DFT results

According to r2SCAN0, wurtz-stannite Cu2MgSiS4 has a computed widest gap near the Fermi level of 4.080 eV and a computed gap between filled and empty levels of 4.080 eV. Experiment gives it an optical gap of 3.2 eV (at an unstated temperature, by diffuse reflectance).

At the r2SCAN meta-GGA level, cadmium replacing molybdenum (4-fold site) in β′-MoO3 (on 1 of 8 sublattice sites) shows a computed widest gap near the Fermi level of 0.608 eV and a computed gap between filled and empty levels of 0.021 eV. Experiment gives undoped MoO3 (α, orthorhombic) a band gap of 3.0 eV (bulk, approximate value).

According to GW (G0W0 from r2SCAN), orthorhombic LiCNS (No. 62) has a computed widest gap near the Fermi level of 6.286 eV and a computed gap between filled and empty levels of 6.286 eV.

At the HSE06 hybrid DFT level, barium replacing strontium in monoclinic strontium scandium telluride (SrSc2Te4) (No. 11) (on 1 of 4 sublattice sites) shows a computed widest gap near the Fermi level of 0.808 eV and a computed gap between filled and empty levels of 0.808 eV.

According to mBEEF, antimony replacing lead (site 2 of 3) in orthorhombic ordered PbSe0.25Te0.75 (No. 47) (on 1 of 16 sublattice sites) has a computed widest gap near the Fermi level of 0.349 eV and a computed gap between filled and empty levels of 0.000 eV.

At the DFT-LDA level, selenium replacing oxygen (site 3 of 4) in monoclinic NaH2S2O4 (No. 5) (x_Se = 12.5%) shows a computed widest gap near the Fermi level of 2.571 eV and a computed gap between filled and empty levels of 2.571 eV.

According to r2SCAN meta-GGA, mercury replacing gold in monoclinic AuCsTe2Se (No. 15) (on 1 of 6 sublattice sites) has a computed widest gap near the Fermi level of 0.633 eV and a computed gap between filled and empty levels of 0.000 eV.

According to GW (G0W0 from r2SCAN), phosphorus replacing nitrogen (next to 3 Sc and 3 Y) in trigonal yttrium scandium indium nitride (YSc4InN6) (No. 164) (on 1 of 18 sublattice sites) has a computed widest gap near the Fermi level of 0.802 eV and a computed gap between filled and empty levels of 0.802 eV.

At the rVV10 level, sulfur replacing tellurium in orthorhombic SiTe (No. 36) (x_S = 4.17%) shows a computed widest gap near the Fermi level of 0.225 eV and a computed gap between filled and empty levels of 0.225 eV. In experiments on undoped SiTe (amorphous), the optical gap is 1.24 eV (mobility edge to mobility edge transition, pump-probe reflectivity).

At the HISS level, boron replacing germanium (site 2 of 8) in triclinic ordered GeS0.375Se0.125Te0.5 (No. 1) (on 1 of 16 sublattice sites) shows a computed widest gap near the Fermi level of 0.235 eV, a computed gap between filled and empty levels of 0.235 eV, a net spin moment of the cell of 1 μB and a largest spin moment on one atom of 0.417 μB.

According to DSH, cesium replacing rubidium (12-fold site) in cubic rubidium chromium hydride (Rb3CrH6) (No. 225) (on 1 of 12 sublattice sites) has a computed widest gap near the Fermi level of 6.059 eV, a computed gap between filled and empty levels of 6.059 eV, a net spin moment of the cell of 12 μB and a largest spin moment on one atom of 3.179 μB.

According to HSE06 hybrid DFT, Sc substituting for Sn in ilmenite-type ZnSnO3 (R-3) (25% Sc) has a computed widest gap near the Fermi level of 3.335 eV, a computed gap between filled and empty levels of 0.000 eV, a net spin moment of the cell of 1 μB and a largest spin moment on one atom of 0.139 μB. Measurements on undoped ZnSnO3 (R-3) find an optical gap of 3.7 eV (at an unstated temperature, by optical absorption).

At the TASK level, fluorine replacing oxygen (site 1 of 4) in monoclinic CuTl2AsO4 (No. 4) (x_F = 12.5%) shows a computed widest gap near the Fermi level of 2.800 eV and a computed gap between filled and empty levels of 0.000 eV.

According to B1WC, Mg substituting for Li (4-fold site) in K2Li3I5 (C2/m) (1 in 9) has a computed widest gap near the Fermi level of 3.015 eV, a computed gap between filled and empty levels of 1.258 eV, a net spin moment of the cell of 1 μB and a largest spin moment on one atom of 0.146 μB.

According to r2SCAN meta-GGA, neutral helium at an interstitial site in triclinic KH4MnO2Cl3 (No. 2) (44-atom supercell) has a computed widest gap near the Fermi level of 3.576 eV and a computed gap between filled and empty levels of 3.576 eV.

According to HSE06 hybrid DFT, vanadium replacing phosphorus in chalcopyrite-type CuPN2 (on 1 of 10 sublattice sites) has a computed widest gap near the Fermi level of 2.182 eV and a computed gap between filled and empty levels of 2.182 eV.

According to HSE06 hybrid DFT, indium replacing zinc (next to 3 Se and 1 Te) in triclinic ordered Cd0.6Zn0.4Se0.6Te0.4 (No. 1) (on 1 of 6 sublattice sites) (remark: doubtful: a hybrid seldom loses a moment, so this one has probably kept a false state from its start) has a computed widest gap near the Fermi level of 0.820 eV, a computed gap between filled and empty levels of 0.000 eV, a net spin moment of the cell of 0.000 μB and a largest spin moment on one atom of 0.000 μB.

At the HSE06 hybrid DFT level, germanium replacing indium in tetragonal magnesium silver indium telluride (Mg2AgInTe4) (No. 121) (on 1 of 4 sublattice sites) shows a computed widest gap near the Fermi level of 0.893 eV and a computed gap between filled and empty levels of 0.000 eV.

According to CAM-B3LYP, baddeleyite-type TaNO has a computed widest gap near the Fermi level of 6.129 eV and a computed gap between filled and empty levels of 6.129 eV. In the lab, it shows a band gap of 2.5 eV (approximate value).

According to r2SCAN meta-GGA, rocksalt KBr has a computed widest gap near the Fermi level of 5.066 eV and a computed gap between filled and empty levels of 5.066 eV. When it is measured, the band gap is 7.4 eV.

According to HSE06 hybrid DFT, fluorine replacing oxygen (site 2 of 4) in rhombohedral scandium zinc oxide (Sc2ZnO4) (No. 160) (on 1 of 16 sublattice sites) has a computed widest gap near the Fermi level of 4.850 eV and a computed gap between filled and empty levels of 0.000 eV.

At the DD-r2SCANH level, a neutral In-on-Al antisite (site 2 of 4) in In3GaAl4As8 (Pm) (32-atom cell) shows a computed widest gap near the Fermi level of 1.676 eV and a computed gap between filled and empty levels of 1.676 eV.

At the HISS level, cubic potassium barium antimonide (KBaSb) (No. 216) shows a computed widest gap near the Fermi level of 1.976 eV and a computed gap between filled and empty levels of 1.976 eV.

According to B1WC, a neutral potassium monovacancy (next to 1 Sb) in tetragonal K2Ca2SbBi (No. 99) (24-atom supercell) (remark: doubtful: the run may have ended in a false, metastable or unconverged electronic or spin state) has a computed widest gap near the Fermi level of 1.534 eV, a net spin moment of the cell of 0.499 μB and a largest spin moment on one atom of 0.052 μB.